First-principles data

ScAsO3 (space group R-3) by r2SCAN → shear modulus G 21 GPa, Young's modulus 53 GPa
PbBi5O7(NO3)4F (space group P1) by HSE06 → calculated energy band gap 2.50 eV
CsNb6O5(BO3)2 (space group P-3m1) by r2SCAN → volume per atom 14.7 Å^3/atom
Ru (ruthenium) by r2SCAN → formation energy from the elements 0.00 eV/atom
PtSnTe (space group P213) by r2SCAN → calculated energy band gap 0.17 eV
KGd2H2S2 (space group R-3m) by r2SCAN → shear modulus G 34 GPa, Young's modulus 84 GPa
antiperovskite Co3InN by r2SCAN → site magnetic moment (max.) 1.09 μB, J_s 0.69 T, Fermi-level spin polarization magnitude 51 %, energy advantage of parallel spin alignment over the best alternative arrangement 82 meV per magnetic atom
MoSiO5 (space group P4/n) by r²SCAN+U+rVV10 → incompressibility 51 GPa
Li2CdSiS4 (space group C2) by HSE06 → calculated energy band gap 3.13 eV; vs lab value: Li2CdSiS4 (Pmn21): band gap 3.76 eV
V4HgC2 (space group P-3m1) by r2SCAN → shear modulus G 75 GPa, Young's modulus 199 GPa
AgAuScInO4 (space group R3m), (10-17) surface plane by r²SCAN+rVV10 → surface formation energy 1.15 J/m^2
chalcopyrite beryllium silicon nitride, (112) surface plane by r²SCAN+rVV10 → surface formation energy 3.64 J/m^2